{"formula": "orthorhombic Al2Ni2CoTi", "sg": "Cmmm", "case": "(010) surface plane, 18.6 Å thick layer", "xc": "HISS", "calculated band gap [eV]": 0.00}
{"formula": "Ca2In8Ga", "sg": "Cmmm", "xc": "HSE06 hybrid DFT", "DOS near EF (about ±0.4 eV) [states/eV per atom]": 0.403}
{"formula": "L21 SnPd2Tm", "experiment": "volume 19.14 Å³/atom (diffraction)", "xc": "OFR2", "cell volume per atom [Å³/atom]": 18.6}
{"formula": "hexagonal ordered W0.4Mo0.6N", "sg": "P-6m2", "case": "substitutional P on the N site (site 1 of 3), 6.67% P doping", "xc": "r2SCAN meta-GGA", "DOS near EF (about ±0.4 eV) [states/eV per atom]": 0.469}
{"formula": "V4Pt", "sg": "R-3m", "case": "(10-11) surface, 3.5 Å film", "xc": "TASK", "DOS near EF (about ±0.2 eV) [states/eV per atom]": 1.033}
{"formula": "TaNb2WSe8", "sg": "Pmm2", "case": "neutral Se-on-Ta antisite, 48-atom cell, from the pure elements", "xc": "r2SCAN+SOC", "remark": "doubtful: it includes the strain energy of another functional's geometry", "defect formation enthalpy ΔHf [eV]": 3.79}
{"formula": "Hf2VCN2", "sg": "P3m1", "xc": "DFT (PBEsol)", "calculated band gap [eV]": 0.00}
{"formula": "Ba2Ag3GaAl4", "sg": "C222", "case": "La substituting for Ba, 1 in 6", "xc": "BEEF-vdW", "remark": "doubtful: it includes the strain energy of another functional's geometry", "substitutional energy [eV]": -0.61}
{"formula": "tetragonal NiPd2Pt2Fe5", "sg": "P4mm", "case": "(110) surface plane, 3.7 Å thick layer", "xc": "DFT (PBEsol)", "DOS near EF (about ±0.2 eV) [states/eV per atom]": 1.045, "spin polarization near the Fermi level [%]": -64.18, "largest local spin magnetic moment μ_spin [μ_B]": 3.107}
{"formula": "monoclinic Mn2Y3Ge7", "sg": "P2/m", "case": "neutral antisite Y on the Mn sublattice, simulation box of 24 atoms", "xc": "r2SCAN meta-GGA", "DOS near EF (about ±0.4 eV) [states/eV per atom]": 0.421, "spin polarization near the Fermi level [%]": -11.52, "M_tot per cell [μ_B]": 6.462, "largest local spin magnetic moment μ_spin [μ_B]": 3.187}
{"formula": "trigonal FeSrO6I", "sg": "P312", "case": "(11-20) surface plane, 5.2 Å thick layer", "xc": "r2SCAN+rVV10", "remark": "not the ground state; doubtful: it includes the strain energy of another functional's geometry", "γ_surf [J/m²]": 0.95}
{"formula": "hexagonal YSeF (yttrium fluoroselenide)", "sg": "P-6m2", "xc": "SCAN", "heat of formation [eV per atom]": -3.20}
{"formula": "orthorhombic GaNiRuMg", "sg": "Pmmm", "case": "neutral antisite Ru on the Mg sublattice, simulation box of 32 atoms", "xc": "r2SCAN+rVV10", "DOS near EF (about ±0.4 eV) [states/eV per atom]": 0.419, "spin polarization near the Fermi level [%]": -2.91, "M_tot per cell [μ_B]": 2.509, "largest local spin magnetic moment μ_spin [μ_B]": 1.487}
{"formula": "Zr2Ti2VN5", "sg": "R-3m", "case": "neutral Ti vacancy, 40-atom cell", "xc": "DFT-LDA", "DOS near EF (about ±0.4 eV) [states/eV per atom]": 0.406}
{"formula": "tetragonal In3Ti2", "sg": "P4/m", "case": "substitutional Ta on the Ti site, site fraction 1/12", "xc": "HSE06 hybrid DFT", "substitutional energy [eV]": 0.76}
{"formula": "rhombohedral Ga4CdSb4S", "sg": "R3m", "case": "(11-20) surface plane, 8.6 Å thick layer", "xc": "DFT (PBEsol)", "EA [eV]": 3.96}
{"formula": "AgP2F12", "case": "isolated sheet", "xc": "MS-PBEl", "remark": "doubtful: the average over energy may be far from the value at the Fermi level itself, and can even change the other way", "DOS near EF (about ±0.4 eV) [states/eV per atom]": 0.190}
{"formula": "hexagonal In3RhCa3Ge2", "sg": "P-62m", "case": "(10-10) surface plane, 12.7 Å thick layer", "xc": "DFT (PBEsol)", "DOS near EF (about ±0.2 eV) [states/eV per atom]": 0.658}
{"formula": "tetragonal AgPd5Sc4", "sg": "P4/mmm", "xc": "HSE06 hybrid DFT", "DOS near EF (about ±0.2 eV) [states/eV per atom]": 0.445}
{"formula": "cubic PtMn3", "sg": "Pm-3m", "case": "(111) surface plane, 4.1 Å thick layer", "experiment": "bulk PtMn3 (cubic L1_2, Pm-3m): band gap 0 eV (metallic, no gap)", "xc": "r2SCAN meta-GGA", "calculated band gap [eV]": 0.00}
{"formula": "monoclinic TiSbTe", "sg": "C2/m", "case": "neutral antisite Sb on the Ti sublattice, simulation box of 30 atoms", "xc": "HSE06 hybrid DFT", "DOS near EF (about ±0.4 eV) [states/eV per atom]": 0.270}
{"formula": "tetragonal ordered Mg0.75Zn0.25Au", "sg": "P4/mmm", "xc": "HSE06 hybrid DFT", "DOS near EF (about ±0.2 eV) [states/eV per atom]": 0.237}
{"formula": "monoclinic Hg3MgO2S2", "sg": "C2", "xc": "HSE06 hybrid DFT", "cell volume per atom [Å³/atom]": 20.1}
{"formula": "orthorhombic Al4Ni3Co", "sg": "Cmmm", "case": "substitutional Zn on the Al site, 6.25% Zn doping", "xc": "DFT (PBEsol)", "DOS near EF (about ±0.4 eV) [states/eV per atom]": 0.522, "spin polarization near the Fermi level [%]": -0.33, "largest local spin magnetic moment μ_spin [μ_B]": 0.283}